{"formula": "TiTaRu2", "sg": "P4/mmm", "xc": "MACE-MPA-0 (machine-learned potential)", "G_Hill [GPa]": 58.77, "Young's modulus E in the Hill approximation [GPa]": 162.2, "elastic stiffness constant C11 [GPa]": 324.5, "elastic stiffness constant C12 [GPa]": 159.5, "elastic stiffness constant C13 [GPa]": 203.1, "elastic stiffness constant C33 [GPa]": 249.3}
{"formula": "rock-salt AgBr", "sg": "Fm-3m", "xc": "PET-OMAD-S (machine-learned potential)", "G_Hill [GPa]": 9.37, "Young's modulus E in the Hill approximation [GPa]": 26.48, "elastic stiffness constant C11 [GPa]": 74.31, "elastic stiffness constant C12 [GPa]": 38.92, "elastic stiffness constant C44 [GPa]": 5.94, "Poisson's ratio (Voigt–Reuss–Hill average)": 0.413, "measured": "shear modulus = 8.8 GPa, Young's modulus = 25.3 GPa, C11 = 56.3 GPa (rock-salt, single crystal, 300 K), C12 = 32.8 GPa (cubic, single crystal, 298 K), C44 = 7.65 GPa (195 K), Poisson's ratio = 0.398 (rock salt, 298 K, Hill average of single-crystal constants, ultrasonic pulse)"}
{"formula": "hafnon (HfSiO4)", "xc": "PET-OMAD-S (machine-learned potential)", "G_Hill [GPa]": 107.6, "Young's modulus E in the Hill approximation [GPa]": 278.0, "elastic stiffness constant C11 [GPa]": 418.2, "elastic stiffness constant C12 [GPa]": 63.47, "elastic stiffness constant C13 [GPa]": 147.3, "elastic stiffness constant C33 [GPa]": 471.8, "measured": "Young's modulus = 297 GPa (powder, nanoindentation)"}
{"formula": "NbRuAl2", "sg": "I-4m2", "xc": "PET-OMat-S (machine-learned potential)", "G_Hill [GPa]": 45.03, "Young's modulus E in the Hill approximation [GPa]": 124.3, "elastic stiffness constant C11 [GPa]": 206.9, "elastic stiffness constant C12 [GPa]": 179.2, "elastic stiffness constant C13 [GPa]": 145.1, "elastic stiffness constant C33 [GPa]": 214.4}